AuGaO<sub>2</sub> (space group P4<sub>2</sub>/mmc, No. 131) by HSE06 => theoretical E<sub>g</sub>^dir 2.86 eV, theoretical band gap with SOC 1.04 eV
BiAuO<sub>2</sub> (space group Immm, No. 71) by r2SCANh => theoretical E<sub>g</sub>^dir 1.09 eV, mass density 10.22 g/cm³
CuP<sub>15</sub> (space group P-1, No. 2) by HSE06 => theoretical E<sub>g</sub>^dir 2.17 eV
Al<sub>2</sub>Cr<sub>2</sub>O<sub>9</sub> (space group P-3m1, No. 164) by HSE06 => theoretical E<sub>g</sub>^dir 3.56 eV
Zn<sub>3</sub>WN<sub>4</sub> (space group Pmn2<sub>1</sub>, No. 31) by HSE06 => theoretical E<sub>g</sub>^dir 4.04 eV, mass density 7.36 g/cm³
thallium arsenic selenide (space group R3m, No. 160) by r2SCAN+rVV10 => theoretical E<sub>g</sub>^dir 0.74 eV; vs experiment: band gap 1.3 eV
orthorhombic bismuth tantalate by HSE06 => theoretical E<sub>g</sub>^dir 4.57 eV, theoretical band gap with SOC 4.26 eV, mass density 9.04 g/cm³, ΔE vs. competing phases -34 meV/atom; vs experiment: BiTaO4 (P-1): band gap 2.77 eV (powder, UV-visible diffuse reflectance); BiTaO4 (phase not stated): band gap 2.6 eV, density 9.149 g/cm³ (from XRD lattice parameters)
CoInTe<sub>2</sub> (space group C2, No. 5) by HSE06 => theoretical E<sub>g</sub>^dir 0.62 eV
LiBiCuSbS4 (space group Pmn21) by HSE06 => theoretical E<sub>g</sub>^dir 1.99 eV
SnH<sub>6</sub>C<sub>2</sub>P<sub>2</sub>O<sub>6</sub> (space group P31c, No. 159) by HSE06 => theoretical E<sub>g</sub>^dir 6.68 eV
Ba<sub>2</sub>GdO<sub>3</sub>F (space group P4/nmm, No. 129) by HSE06 => theoretical E<sub>g</sub>^dir 4.58 eV, theoretical band gap with SOC 4.51 eV
Na<sub>2</sub>FeAlO<sub>4</sub> (space group I-4, No. 82) by r2SCAN+U => theoretical E<sub>g</sub>^dir 3.82 eV